Calculated properties

At the M08-SO level, delafossite AgInO2 (R-3m) (+1.6% biaxial strain in the (11-20) plane) shows a calculated min. direct gap of 5.195 eV. Measurements on unstrained AgInO2 (3-layer polytype, R-3m) find a smallest direct gap of 3.0 eV (powder, diffuse reflectance). According to GGA-PBEsol, orthorhombic Sc2S2Te (No. 71) (biaxially strained by +3% in the (100) plane) has a lowest optical phonon frequency at Γ (imaginary shown as negative) of 49.11 1/cm. According to r²SCAN, orthorhombic WP2 (No. 36) (biaxially strained by +1% in the (001) plane) has an a-axis lattice constant of 3.214 Å, a b of 11.28 Å, a lattice parameter c of 4.959 Å, a ρ_calc of 9.079 g/cm^3, a mean NN distance of 2.275 Å and a shortest bond length from P to its first coordination sphere of 2.163 Å. When WP2 (orthorhombic Cmc2_1, Cmc21) is measured, a = 3.164, c = 4.98 Å (powder X-ray diffraction, on the paper's own axes). When unstrained WP2 (MoP2 type, Cmc21) is measured, the density is 9.17 g/cm³. At the r²SCAN level, hexagonal ScAlSi (No. 189) shows an electron-phonon resistivity at 300 K of 62 μΩ cm. According to GGA-PBEsol, rhombohedral SrAuNiZn (No. 160) has an average volume per atom of 21 Å3/atom. According to GFN1-xTB (tight binding), GaP (P63/mmc) has an E − E_ZB of 405.3 meV per atom. At the LDA level, tetragonal V3Au2 (No. 139) shows an electronic DOS in a window of about ±0.2 eV centered on the Fermi energy of 0.792 states/eV per atom. According to HSE12, orthorhombic V5Ru3 (No. 65) has an average volume per atom of 13 Å3/atom.